First-principles data

LuCuO₂ in P6₃/mmc, No. 194, cell parameters taken from YCuO₂; DFT-PBEsol; theoretical band gap: 2.33 eV
Y₂Ru₃Cu in R3̄m, No. 166; DFT-r2SCAN; theoretical band gap: 0.00 eV
Zr2MoIn in P4/mmm; DFT-PBEsol; theoretical band gap: 0.00 eV
Th₄N₄BrCl₃ in I4mm, No. 107; HSEsol; theoretical band gap: 3.58 eV
chalcopyrite ZnGeP2 in I-42d, +0.5% biaxial strain in the (110) plane; HSEsol+SOC; theoretical band gap: 1.81 eV; vs expt.: unstrained ZnGeP2 (I-42d): band gap 2.0 eV (single crystal, absorption edge and electroreflectance)
calcium dioxide in C2/c, No. 15; DFT-HSE06; theoretical band gap: 4.95 eV
silicon(IV) selenide in I4̄2d, No. 122; rev-vdW-DF2; theoretical band gap: 2.16 eV; vs expt.: SiSe2 (phase not stated): band gap 2.4 eV
Sc2In3AlN6 in Cmmm; DD-PBE0; theoretical band gap: 1.61 eV